Computed values

Formula, Space group, Theory, Result, experiment
Ba₄Hf₃O₁₀, "I4/mmm, tetragonal", r²SCAN, electronic dielectric constant 4.21; frequency of the lowest Γ-point optical mode 52 1/cm; top of the phonon spectrum at Γ with the LO–TO correction applied 710 1/cm, -
wurtzite-derived Mg2SbN3, Cmc21, r²SCAN, electronic dielectric constant 4.99; frequency of the lowest Γ-point optical mode 139 1/cm; top of the phonon spectrum at Γ with the LO–TO correction applied 805 1/cm; average frequency ω_avg of the polar lattice vibrations 482 1/cm, -
F₆Mg₂Mn, "P4₂/mnm, tetragonal", "HSE06, on the structure from r²SCAN+U", electronic dielectric constant 2.04, -
lanthanum hafnate pyrochlore, -, r²SCAN, electronic dielectric constant 4.30; frequency of the lowest Γ-point optical mode 52 1/cm; top of the phonon spectrum at Γ with the LO–TO correction applied 756 1/cm; average frequency ω_avg of the polar lattice vibrations 166 1/cm, -
FeGaMgO₄, "Imma, orthorhombic", "HSE06, on the structure from r²SCAN", electronic dielectric constant 3.80, -
YCu3Se3, R-3, r²SCAN, electronic dielectric constant 9.83; frequency of the lowest Γ-point optical mode 52 1/cm; top of the phonon spectrum at Γ with the LO–TO correction applied 229 1/cm; average frequency ω_avg of the polar lattice vibrations 137 1/cm, -
BaGa₂O₇Sb₂, "R32, rhombohedral", HSE06, electronic dielectric constant 3.20; frequency of the lowest Γ-point optical mode 37 1/cm; top of the phonon spectrum at Γ with the LO–TO correction applied 926 1/cm, -
CrO₆SbZr, "P4₂nm, tetragonal", "HSE06, on the structure from r²SCAN+U", electronic dielectric constant 4.35, -
GaO₃Sc, "P6₃cm, hexagonal", r²SCAN, electronic dielectric constant 4.17; frequency of the lowest Γ-point optical mode 115 1/cm; top of the phonon spectrum at Γ with the LO–TO correction applied 734 1/cm, -
tristrontium aluminate, "I4/mmm, tetragonal", PBE0, electronic dielectric constant 3.28; frequency of the lowest Γ-point optical mode 100 1/cm; top of the phonon spectrum at Γ with the LO–TO correction applied 776 1/cm, -
strontium aluminum tantalate, "P4/mmm, tetragonal", r²SCAN0, electronic dielectric constant 3.80; frequency of the lowest Γ-point optical mode 101 1/cm; top of the phonon spectrum at Γ with the LO–TO correction applied 848 1/cm, -
B₂Ba₂MgO₆, "R-3m, rhombohedral", r²SCAN, electronic dielectric constant 3.27; frequency of the lowest Γ-point optical mode 59 1/cm; top of the phonon spectrum at Γ with the LO–TO correction applied 1333 1/cm, -
AsInO₃, "R3m, rhombohedral", PBE0, electronic dielectric constant 3.35; frequency of the lowest Γ-point optical mode 150 1/cm; top of the phonon spectrum at Γ with the LO–TO correction applied 777 1/cm, -
Al₄B₆O₁₅, "R3, rhombohedral", r²SCAN0, electronic dielectric constant 2.48; frequency of the lowest Γ-point optical mode 176 1/cm; top of the phonon spectrum at Γ with the LO–TO correction applied 1545 1/cm, -
PbLu2Se4, Pnma, r²SCAN, electronic dielectric constant 8.24; frequency of the lowest Γ-point optical mode 18 1/cm; top of the phonon spectrum at Γ with the LO–TO correction applied 220 1/cm, -
chromium tantalate, "I4₁md, tetragonal", "HSE06, on the structure from r²SCAN+U", electronic dielectric constant 4.94, -
NiAs-type barium oxide, -, r²SCAN0, electronic dielectric constant 3.73; frequency of the lowest Γ-point optical mode 81 1/cm; top of the phonon spectrum at Γ with the LO–TO correction applied 448 1/cm, BaO (Fm-3m): electronic permittivity 3.83
Bi2TeS2, R3m, r²SCAN, electronic dielectric constant 14.99, -
SrCaCuO3, Imm2, "HSE06, on the structure from r²SCAN+U", electronic dielectric constant 4.19, -
Sr4Ti5Si4O22, C2/m, r²SCANh, electronic dielectric constant 3.79; frequency of the lowest Γ-point optical mode 78 1/cm; top of the phonon spectrum at Γ with the LO–TO correction applied 1163 1/cm, -
Ba₃Mo₂O₉, "C2/c, monoclinic", HSEsol, electronic dielectric constant 4.38; frequency of the lowest Γ-point optical mode 39 1/cm; top of the phonon spectrum at Γ with the LO–TO correction applied 912 1/cm, -
HgTeO3, P-1, r²SCANh, electronic dielectric constant 4.46; frequency of the lowest Γ-point optical mode 39 1/cm; top of the phonon spectrum at Γ with the LO–TO correction applied 760 1/cm, -
chalcopyrite copper aluminum disulfide, -, HSE06, electronic dielectric constant 5.43; frequency of the lowest Γ-point optical mode 79 1/cm; top of the phonon spectrum at Γ with the LO–TO correction applied 498 1/cm, -
eulytite-type bismuth germanate, -, r²SCANh, electronic dielectric constant 3.99; frequency of the lowest Γ-point optical mode 52 1/cm; top of the phonon spectrum at Γ with the LO–TO correction applied 833 1/cm, "electronic permittivity 4.335 (cubic eulytite, single crystal, 300 K, IR reflectivity)"
pyrochlore gadolinium zirconate, -, "HSE06, on the structure from r²SCAN", electronic dielectric constant 4.19, -
vanadium monoxide, "Pmmn, orthorhombic", "HSE06, on the structure from r²SCAN", electronic dielectric constant 5.76, -
Al₂SeSi, "I-42d, tetragonal", r²SCANh, electronic dielectric constant 8.52; frequency of the lowest Γ-point optical mode 104 1/cm; top of the phonon spectrum at Γ with the LO–TO correction applied 501 1/cm, -
Bi2FeS4, Pnma, "HSE06, on the structure from r²SCAN", electronic dielectric constant 10.36, -
AlO₆Y₃, "Cmc2₁, orthorhombic", r²SCAN0, electronic dielectric constant 3.38; frequency of the lowest Γ-point optical mode 104 1/cm; top of the phonon spectrum at Γ with the LO–TO correction applied 825 1/cm, -
Cu₃S₃Tm, "R-3, rhombohedral", HSE06, electronic dielectric constant 7.26; frequency of the lowest Γ-point optical mode 75 1/cm; top of the phonon spectrum at Γ with the LO–TO correction applied 330 1/cm, -
Li₂O₆TeZr, "R3, rhombohedral", PBE0, electronic dielectric constant 3.73; frequency of the lowest Γ-point optical mode 157 1/cm; top of the phonon spectrum at Γ with the LO–TO correction applied 854 1/cm, -
calcium scandate, "Cmcm, orthorhombic", PBE0, electronic dielectric constant 3.90; frequency of the lowest Γ-point optical mode 87 1/cm; top of the phonon spectrum at Γ with the LO–TO correction applied 722 1/cm, -